First-principles data

DFT-r2SCAN gives K₂TeBrF₆ in #225 (2 GPa) a volume of 21.5 A^3/atom. DFT-r2SCAN predicts that Lu₃Sc₅S in #189 has a volume of 24.1 A^3/atom. DFT-PBEsol predicts that LaLuAl₂O₆ in #121 has a volume of 10.3 A^3/atom. optB88-vdW+U gives Ba2PbTiO6 in P4mm a volume of 14.9 A^3/atom. PET-OMat-S+D3(BJ) (machine-learned potential) gives Al₇As₃PSb₃ in #1 a volume of 24.8 A^3/atom. DFT-PBE gives BaAl₄ in #139 a volume of 23.8 A^3/atom. DFT-PBE gives Fe₃Co₂Ni in #123 ((001) plane strained biaxially by -1.5%) a volume of 11.4 A^3/atom. MACE-MPA-0 (machine-learned potential) gives Zr₂AlBiTe₂ in #115 a volume of 23.9 A^3/atom. As measured, unstrained TiO2 (P42/mnm) has a volume of 10.41 Å³/atom (diffraction). MACE-MPA-0 (machine-learned potential) predicts that rutile TiO2 in P42/mnm (+3% uniaxial strain along [110]) has a volume of 10.9 A^3/atom. SevenNet-l3i5 (machine-learned potential) gives EuMn₂P₂ in #164 a volume of 17.1 A^3/atom. PET-OMat-S (machine-learned potential) predicts that Ca₃Mg in #225 has a volume of 35.6 A^3/atom. DFT-PBE predicts that Sn₇Si₅ in #156 ((0001) plane strained biaxially by -3%) has a volume of 28.2 A^3/atom. In experiments on H4ScNF4 (Pnma) at ambient pressure, the volume is 10.73 Å³/atom (93 K, diffraction). PBE+D3(BJ) predicts that H₄ScNF₄ in #140 (6 GPa) has a volume of 9.1 A^3/atom. When unstrained H4NF (P63mc) is measured, the volume is 10.17 Å³/atom (diffraction). DFT-r2SCAN predicts that H4NF in P63mc (-0.5% biaxial strain in the (0001) plane) has a volume of 10.1 A^3/atom. PET-OMat-S (machine-learned potential) predicts that Co₃Pt₂Ni₂ in #139 has a volume of 12.4 A^3/atom. PET-MAD-S 1.6 (machine-learned potential) predicts that GaAl₂AsSb₂ in #156 ((112̄0) plane strained biaxially by -1%) has a volume of 26.7 A^3/atom. In the lab, Cu2Se (F-43m) shows a volume of 16.60 Å³/atom (diffraction). DFT-r2SCAN predicts that Cu₂Se in #224 has a volume of 23.2 A^3/atom. Experimentally, SiO2 (P3221) has a volume of 12.54 Å³/atom (diffraction). non-SCC DFTB (tight binding) gives SiO₂ in #40 a volume of 14.1 A^3/atom. DFT-PBEsol predicts that Li2PdIn in F-43m (+2.25% uniaxial strain along [111]) has a volume of 15.8 A^3/atom. DFT-PBEsol gives Ba₃Au₂O₆ in #139 a volume of 16.5 A^3/atom. In experiments on Cs2HfI6 (Fm-3m), the volume is 43.46 Å³/atom (diffraction). DFT-PBE gives vacancy-ordered double perovskite Cs₂HfI₆ a volume of 48.7 A^3/atom. PET-OMat-S (machine-learned potential) predicts that Ti₂W₂CN in #119 has a volume of 12.7 A^3/atom. DFT-PBE gives CoAgSn₈ in #21 a volume of 25.2 A^3/atom. DFT-PBE predicts that Li₂CoRhO₄ in #12 ((100) plane strained biaxially by -1.5%) has a volume of 8.8 A^3/atom.